cubic Co$_2$AlGe (Fm$\bar{3}$m) was studied in PET-OMat-S (machine-learned potential) (remark: without LO-TO splitting), where its highest zone-center phonon frequency equals 310 cm⁻¹.

triclinic C$_4$H$_{12}$F$_4$O$_2$Se$_2$Sn$_2$ (P$\bar{1}$) (uniaxial ε_[100] = +2.4%, ε$_⊥$ = 0) was studied in r²SCAN+D3(BJ)-ATM, where its mean electron effective mass equals 1.81 electron masses.

monoclinic InGa$_3$Al$_4$N$_2$P$_6$ (Cm) was studied in HSE12s, where its calculated band gap equals 0.0 eV.

Within r2SCAN, monoclinic Co$_2$Rh$_3$NiAl$_6$ (Pm) is found to have a volume of 12 Å³ per atom.

tetragonal Fe$_7$Co$_3$PdNi$_3$ (P4mm) was studied in r2SCAN (remark: doubtful: it relaxed to a cell whose proportions differ from the given one's by over 8%), where its density of states within about 0.4 eV of the Fermi level equals 0.690 states/eV per atom, its spin polarisation near the Fermi level equals -62.33 % and its largest spin moment on one atom equals 3.212 μB.

tetragonal Ba$_2$TiSnS$_6$ (P4mm) ((001) plane strained biaxially by -2.4%, remaining dimensions unchanged) was studied in SevenNet-0 (machine-learned potential) (remark: doubtful: it relaxed to a cell whose proportions differ from the given one's by over 8%), where its energy relative to the unstrained cell equals 11.72 meV/atom and its mean in-plane stress, positive in tension equals -3.111 GPa.

orthorhombic Cd$_3$HgS$_4$ (Amm2) ((010)-plane biaxial strain: -0.75%) was studied in DD-PBE0, where its onset of strong absorption (10 per μm) equals 2.965 eV, its reflectance at 589 nm equals 20.23 %, its refractive index at 589 nm equals 2.575, its extinction coefficient at 589 nm equals 0.362, its refractive index at 193 nm equals 2.250 and its extinction coefficient at 193 nm equals 1.361.

hexagonal TaRu$_2$ (P6$_4$22) was studied in r2SCAN, where its density of states within about 0.2 eV of the Fermi level equals 1.162 states/eV per atom.

hexagonal Zr$_3$Ti$_3$Ga$_2$ (P$\bar{6}$m2) (fixed Zr$_3$Ti$_3$Sn$_2$ cell) was studied in r2SCAN, where its mean distance to the nearest neighbour equals 2.975 Å and its mean distance from the Ga site to its 12 nearest neighbours equals 3.041 Å.

Within r2SCAN, RuNi3Cu4 (Cmm2) (+1.12% shear strain between [010] and [100]) is found to have a density of states within about 0.2 eV of the Fermi level of 0.923 states/eV per atom, a spin polarisation near the Fermi level of -49.06 % and a largest spin moment on one atom of 1.046 μB.

tetragonal UIrGa$_5$ (P4/mmm) (+1.5% uniaxial deformation along [100]) was studied in HSE06, where its volume equals 18 Å³ per atom. When unstrained UIrGa5 (P4/mmm) is measured, the volume is 17.96 Å³/atom (diffraction).

cubic TaIrGe (P$\bar{4}$3m) was studied in HSE06, where its density of states within about 0.4 eV of the Fermi level equals 0.322 states/eV per atom.

Within HSE06, cubic ZrRuCoMg (F$\bar{4}$3m) (fixed ZrRuCoAl cell) is found to have a spin polarisation near the Fermi level of -68.36 % and a largest spin moment on one atom of 1.465 μB.

Within rVV10, triclinic C$_6$H$_8$Tl$_2$O$_4$ (P$\bar{1}$) (remark: doubtful) is found to have a hole mass (harmonic mean over directions) of 2.116 m_e.

hexagonal rhodium germanide (RhGe) (P6$_3$mc) was studied in r2SCAN, where its density equals 7.142 g/cm³, its mean distance to the nearest neighbour equals 2.364 Å, its lattice constant a equals 3.852 Å, its lattice constant c equals 6.351 Å and its shortest distance from Rh to another atom equals 2.364 Å. Measurements on RhGe (Pnma) find a density of 9.7 g/cm³ (experimental, not X-ray).

trigonal silver selenide (Ag$_2$Se) (P$\bar{3}$m1) was studied in r²SCAN+rVV10, where its volume equals 20 Å³ per atom. As measured, Ag2Se (P212121) has a volume of 19.80 Å³/atom (diffraction).